First-principles data

## VMo3O6 (R3)
r2SCAN+U results
largest site-resolved magnetic moment: 1.71 μB
saturation magnetisation μ_0M_s: 0.10 T
energetic preference for ferromagnetism over the lowest-lying alternative ordering: -163 meV per magnetic atom

## Li4Mn3Cl10 (C2/m)
r2SCAN+U+rVV10 results
remark: the magnetic order is undecided
largest site-resolved magnetic moment: 4.48 μB
saturation magnetisation μ_0M_s: 0.17 T
energetic preference for ferromagnetism over the lowest-lying alternative ordering: -1 meV per magnetic atom

## triclinic iridium vanadium nitride (Ir₇VN₁₆) (No. 1)
r2SCAN meta-GGA results
remark: the magnetic order is undecided
largest site-resolved magnetic moment: 0.92 μB
saturation magnetisation μ_0M_s: 0.06 T
Fermi-level spin polarization magnitude: 7 %
energetic preference for ferromagnetism over the lowest-lying alternative ordering: -3 meV per magnetic atom

## spinel CoRh₂O₄
r2SCAN meta-GGA results
largest site-resolved magnetic moment: 2.39 μB
saturation magnetisation μ_0M_s: 0.00 T
energetic preference for ferromagnetism over the lowest-lying alternative ordering: -10 meV per magnetic atom
measured: ordered moment = 3.11 μB (for Co, at 4 K, by neutron diffraction, on a powder)

## monoclinic sodium nickel tin oxide (Na₂NiSnO₄) (No. 10)
r2SCAN+U results
largest site-resolved magnetic moment: 1.70 μB
saturation magnetisation μ_0M_s: 0.00 T
energetic preference for ferromagnetism over the lowest-lying alternative ordering: -3 meV per magnetic atom

## orthorhombic platinum osmium selenide (Pt₁₅OsSe₁₆) (No. 42)
r2SCAN meta-GGA results
largest site-resolved magnetic moment: 1.23 μB
saturation magnetisation μ_0M_s: 0.00 T
energetic preference for ferromagnetism over the lowest-lying alternative ordering: -5 meV per magnetic atom

## UCo3Si2 (C2/m)
DFT (PBEsol) results
remark: the magnetic order is undecided
largest site-resolved magnetic moment: 0.73 μB
saturation magnetisation μ_0M_s: 0.00 T
Fermi-level spin polarization magnitude: 0.00 %
energetic preference for ferromagnetism over the lowest-lying alternative ordering: -2 meV per magnetic atom

## monoclinic yttrium niobium oxide (YNb₂O₆) (No. 12)
r2SCAN meta-GGA results
largest site-resolved magnetic moment: 0.21 μB
saturation magnetisation μ_0M_s: 0.00 T
Fermi-level spin polarization magnitude: 0.00 %
energetic preference for ferromagnetism over the lowest-lying alternative ordering: -5 meV per magnetic atom

## triclinic barium chromium hafnium oxide (Ba₂₄CrHf₅O₃₆) (No. 2)
r2SCAN meta-GGA results
remark: the magnetic order is undecided
largest site-resolved magnetic moment: 1.70 μB
saturation magnetisation μ_0M_s: 0.02 T
energetic preference for ferromagnetism over the lowest-lying alternative ordering: 0.0 meV per magnetic atom

## MoCr2MnAl2 (P4mm)
r2SCAN meta-GGA results
largest site-resolved magnetic moment: 2.73 μB
saturation magnetisation μ_0M_s: 0.16 T
Fermi-level spin polarization magnitude: 61 %

## triclinic Ba₃Cr₄Sb(PO₄)₈ (No. 1)
r2SCAN+U results
remark: the magnetic order is undecided
largest site-resolved magnetic moment: 2.31 μB
saturation magnetisation μ_0M_s: 0.17 T
energetic preference for ferromagnetism over the lowest-lying alternative ordering: 0.0 meV per magnetic atom

## Ti2TaPt5 (P4/mmm)
r2SCAN meta-GGA results
remark: the magnetic order is undecided
largest site-resolved magnetic moment: 0.79 μB
saturation magnetisation μ_0M_s: 0.00 T
Fermi-level spin polarization magnitude: 0.00 %
energetic preference for ferromagnetism over the lowest-lying alternative ordering: -2 meV per magnetic atom

## hexagonal Ti₄In₃ intermetallic (No. 176)
r2SCAN meta-GGA results
largest site-resolved magnetic moment: 1.04 μB
saturation magnetisation μ_0M_s: 0.00 T
Fermi-level spin polarization magnitude: 0.00 %

## Cs2MnCl6 (Fm-3m)
r2SCAN+U+rVV10 results
largest site-resolved magnetic moment: 3.17 μB
saturation magnetisation μ_0M_s: 0.00 T
energetic preference for ferromagnetism over the lowest-lying alternative ordering: -2 meV per magnetic atom

## tetragonal europium hydride (Eu₄H₉) (No. 139)
r2SCAN meta-GGA results
largest site-resolved magnetic moment: 6.52 μB
saturation magnetisation μ_0M_s: 1.85 T
Fermi-level spin polarization magnitude: 98 %
energetic preference for ferromagnetism over the lowest-lying alternative ordering: 19 meV per magnetic atom

## tetragonal iron rhodium germanide (Fe₃Rh₄Ge) (No. 123)
r2SCAN meta-GGA results
remark: the magnetic order is undecided
largest site-resolved magnetic moment: 3.48 μB
saturation magnetisation μ_0M_s: 0.43 T
Fermi-level spin polarization magnitude: 37 %
energetic preference for ferromagnetism over the lowest-lying alternative ordering: -2 meV per magnetic atom

## tetragonal cesium rubidium oxide (Cs₂Rb₄O) (No. 139)
r2SCAN meta-GGA results
remark: the magnetic order is undecided
largest site-resolved magnetic moment: 0.02 μB
saturation magnetisation μ_0M_s: 0.01 T
Fermi-level spin polarization magnitude: 3 %

## monoclinic tin molybdenum oxide (SnMoO₂) (No. 12)
HSE06+D3 results
largest site-resolved magnetic moment: 1.58 μB
saturation magnetisation μ_0M_s: 0.00 T
energetic preference for ferromagnetism over the lowest-lying alternative ordering: -187 meV per magnetic atom

## CeRhSi2 (Cmcm)
r2SCAN meta-GGA results
largest site-resolved magnetic moment: 0.77 μB
saturation magnetisation μ_0M_s: 0.00 T
Fermi-level spin polarization magnitude: 0.00 %
energetic preference for ferromagnetism over the lowest-lying alternative ordering: -5 meV per magnetic atom

## NaNiPt2O6 (C2/m)
r2SCAN meta-GGA results
remark: the magnetic order is undecided
largest site-resolved magnetic moment: 0.90 μB
saturation magnetisation μ_0M_s: 0.00 T
energetic preference for ferromagnetism over the lowest-lying alternative ordering: 0.0 meV per magnetic atom

## ScCo4Zn8 (I4/mmm)
r2SCAN meta-GGA results
largest site-resolved magnetic moment: 1.54 μB
saturation magnetisation μ_0M_s: 0.38 T
Fermi-level spin polarization magnitude: 6 %
energetic preference for ferromagnetism over the lowest-lying alternative ordering: 16 meV per magnetic atom

## hexagonal Sc₁₂ZrAl₃ intermetallic (No. 187)
r2SCAN meta-GGA results
remark: the magnetic order is undecided
largest site-resolved magnetic moment: 0.25 μB
saturation magnetisation μ_0M_s: 0.00 T
Fermi-level spin polarization magnitude: 0.00 %
energetic preference for ferromagnetism over the lowest-lying alternative ordering: -1 meV per magnetic atom

## CuZr3(P2O7)4 (P1)
PBE0 results
remark: the magnetic order is undecided
largest site-resolved magnetic moment: 1.24 μB
saturation magnetisation μ_0M_s: 0.06 T
energetic preference for ferromagnetism over the lowest-lying alternative ordering: 0.0 meV per magnetic atom

## Li2Ni3MnO6 (C2)
r2SCAN+U results
largest site-resolved magnetic moment: 2.73 μB
saturation magnetisation μ_0M_s: 0.11 T
energetic preference for ferromagnetism over the lowest-lying alternative ordering: -43 meV per magnetic atom

## CuAuF5 (P-1)
r2SCAN meta-GGA results
largest site-resolved magnetic moment: 0.75 μB
saturation magnetisation μ_0M_s: 0.00 T
energetic preference for ferromagnetism over the lowest-lying alternative ordering: -88 meV per magnetic atom

## tetragonal mercury manganese aluminum telluride (Hg₄MnAl₂Te₈) (No. 119)
r2SCAN+rVV10 results
largest site-resolved magnetic moment: 4.36 μB
saturation magnetisation μ_0M_s: 0.00 T
energetic preference for ferromagnetism over the lowest-lying alternative ordering: -13 meV per magnetic atom

## Ti3VMo (P21/m)
r2SCAN meta-GGA results
largest site-resolved magnetic moment: 1.64 μB
saturation magnetisation μ_0M_s: 0.00 T
Fermi-level spin polarization magnitude: 0.00 %
energetic preference for ferromagnetism over the lowest-lying alternative ordering: -57 meV per magnetic atom

## Ni8Zn (I4/mmm)
r2SCAN+rVV10 results
largest site-resolved magnetic moment: 0.68 μB
saturation magnetisation μ_0M_s: 0.57 T
Fermi-level spin polarization magnitude: 71 %
energetic preference for ferromagnetism over the lowest-lying alternative ordering: 46 meV per magnetic atom

## monoclinic gallium molybdenum oxide (GaMoO₂) (No. 13)
r2SCAN meta-GGA results
largest site-resolved magnetic moment: 0.42 μB
saturation magnetisation μ_0M_s: 0.00 T
Fermi-level spin polarization magnitude: 0.00 %

## tetragonal Pd₄Au intermetallic (No. 87)
r2SCAN meta-GGA results
largest site-resolved magnetic moment: 0.33 μB
saturation magnetisation μ_0M_s: 0.20 T
Fermi-level spin polarization magnitude: 68 %
energetic preference for ferromagnetism over the lowest-lying alternative ordering: 7 meV per magnetic atom

## monoclinic magnesium chromium tungsten nitride (Mg₁₆Cr₇WN₂₄) (No. 6)
r2SCAN meta-GGA results
remark: the magnetic order is undecided
largest site-resolved magnetic moment: 1.24 μB
saturation magnetisation μ_0M_s: 0.16 T

## orthorhombic CoPd intermetallic (No. 63)
r2SCAN meta-GGA results
largest site-resolved magnetic moment: 2.20 μB
saturation magnetisation μ_0M_s: 1.06 T
Fermi-level spin polarization magnitude: 60 %
energetic preference for ferromagnetism over the lowest-lying alternative ordering: 57 meV per magnetic atom
measured: Co0.5Pd0.5 (alloy, Fm-3m): ordered moment = 1.97 μB (for Co, magnetic diffuse neutron scattering); CoPd (alloy, Fm-3m): saturation moment per atom = 1.165 μB (magnetic induction)